First-principles data

ordered ZrRhAs0.75P0.25 in P-43m, #215 by PBEsol -> calculated band gap 1.35 eV
In2B5Sb7 in R3m, #160 by optB88-vdW (remark: doubtful: it includes the strain energy of another functional's geometry) -> energy of formation 0.36 eV/atom
BiLa2O2 in I4/mmm, #139 by r2SCAN -> volume 23.7 Å³/atom
TaMo2 in P4/mmm by rMS-RPBEl -> density of states within about 0.2 eV of the Fermi level 0.460 states/eV per atom
GaNb2C MAX phase, +2.4% biaxial strain in the (10-10) plane by LDA -> volume 14.2 Å³/atom
ordered YOCl0.5Br0.5 in P4mm, #99 by MACE-MPA-0 (machine-learned potential) (remark: doubtful: it relaxed to a cell whose proportions differ from the given one's by over 8%) -> shear modulus (Hill average) 21.89 GPa, Young's modulus (Hill average) 53.72 GPa, elastic constant C11 133.4 GPa, elastic constant C12 28.94 GPa, elastic constant C13 11.60 GPa, elastic constant C33 23.55 GPa
Au2GeSTe2 in P3m1, #156, on the lattice of In2GeSTe2 by HSE06 -> calculated band gap 0.00 eV
BiScSr2O6 in R-3, #148 by HSE06 -> volume 13.7 Å³/atom
ordered Mg0.5Cd0.5O in R3m, #160 by PBEsol -> energy of formation -1.79 eV/atom
Sr4Ba2Se3Te3 in C2/m, #12 by PBEsol -> bulk modulus 38 GPa
ordered Ge0.25Sn0.75O2 in Pmmm, #47, on the lattice of HfSn3O8 by LMBJ -> calculated band gap 2.16 eV
CuCeSi in P63/mmc, #194 by HSE06 -> density of states within about 0.2 eV of the Fermi level 0.158 states/eV per atom, spin polarisation near the Fermi level 44.63 %, largest spin moment on one atom 0.996 μB; vs experiment: ordered moment 1.25 μB (polycrystal, for Ce, 2.5 K, neutron powder diffraction)
Ga3BP4 in R3m by GFN1-xTB (tight binding) (remark: without LO-TO splitting) -> top optical phonon 645 cm-1
BiAl4AsSb2 in R3m, #160 by r2SCAN -> energy of formation -0.25 eV/atom
Au2VNb2 in Fmmm, #69 by r2SCAN -> volume 16.8 Å³/atom
InAgGeTeS3 in P1, #1 by r2SCAN -> longitudinal speed of sound in a polycrystal 3.350 km/s, transverse speed of sound in a polycrystal 1.744 km/s, elastic Debye temperature 193.1 K
BiOsSb in Pmn21, #31 by LDA -> calculated band gap 0.15 eV
ordered TiRhAs0.5P0.5 in P-4m2, #115 by HSE06 -> calculated band gap 1.64 eV
ZnPtLa2N in P4/mmm, #123 by PBEsol (remark: without LO-TO splitting) -> top optical phonon 601 cm-1
HgAg2GeS4 in I-42m, #121, -2% biaxial strain in the (001) plane by PET-OMAD-S (machine-learned potential) (remark: without LO-TO splitting) -> top optical phonon 371 cm-1
GaPt2TiCa in I-4m2, #119 by PET-MAD-S 1.6 (machine-learned potential) -> bulk modulus 114 GPa
Bi2ScNaO6 in R3, #146 by DD-RSH-CAM -> calculated band gap 2.27 eV
Mg2Si in Fm-3m, #225, +2.4% uniaxial strain along [001], other dimensions held by PBEsol -> lowest optical phonon at the zone centre (negative if imaginary) 239.0 cm⁻¹
In2GaZnAu4Sr2 in C222, #21 by r2SCAN -> volume 23.2 Å³/atom